Computed values

- CdSiP2 [Pna21]: r2SCAN+rVV10 static dielectric constant 11.9
- LiScS2 [P3m1]: r2SCAN static dielectric constant 13.3
- InAl(BO3)2 [R-3]: HSE06 static dielectric constant 8.8
- LiVIrIn [F-43m]: r2SCAN static dielectric constant 57.9
- HfZrO4 [P-4m2]: PBEsol static dielectric constant 62.6; vs lab value: Hf0.5Zr0.5O2 (ferroelectric orthorhombic, Pca21): static permittivity 40 (film, 10 nm, C-V measurement)
- Pb2GeF8 [C2/m]: r2SCAN static dielectric constant 13.6
- K3Cu3P2 [Cmcm]: r2SCAN+rVV10 static dielectric constant 10.2
- Ba2ZrO3F2 [I-4m2]: r2SCAN+rVV10 static dielectric constant 18.1